Calculated properties

- Bi2OS2 (space group P4/nmm), Sb substituting for Bi (4-fold site), 25% Sb: DD-RSH-CAM (remark: doubtful) calculated largest energy gap near the Fermi level 1.004 eV, calculated gap between the highest occupied and lowest unoccupied levels 1.004 eV; vs experiment: undoped Bi2OS2 (tetragonal layered, CeOBiS2 type, P4/nmm): band gap = 0.99 eV (powder, diffuse reflectance)